GGA-PBEsol gives RhCuAl2 [Fm-3m] a bulk modulus of 170 GPa.
GGA-PBEsol gives YCuOS [R-3m] a bulk modulus of 125 GPa.
PET-OMat-S (machine-learned potential) gives LiZrIrSn [F-43m, no. 216] a bulk modulus of 137 GPa.
GGA-PBEsol predicts that TiFeCo3Au [R3m, no. 160] (remark: doubtful) has a bulk modulus of 194 GPa.
r²SCAN gives Nb2Ru [I4/mmm, no. 139] a bulk modulus of 228 GPa.
LDA gives Pb [Fm-3m, no. 225] a bulk modulus of 52 GPa. In the lab, it shows a bulk modulus of 43 GPa (300 K).
PET-MAD-S 1.6+D3(BJ) (machine-learned potential) gives ZnAl2SnN4 [Pm, no. 6] a bulk modulus of 180 GPa.
GGA-PBEsol gives FeSb2 [Pnnm, no. 58] a bulk modulus of 120 GPa. Experiment gives it a bulk modulus of 84 GPa (orthorhombic marcasite-type, high-pressure compression experiment).
LDA gives NbIrAl2 [P4/mmm, no. 123] a bulk modulus of 196 GPa.
r2SCAN+rVV10 predicts that TiV2S4Se2 [P-3m1, no. 164] has a bulk modulus of 40 GPa.
GGA-PBEsol gives Li2IrSb [F-43m, no. 216] a bulk modulus of 107 GPa.
GGA-PBEsol predicts that RbK3Cu4O4 [Imm2, no. 44] has a bulk modulus of 28 GPa.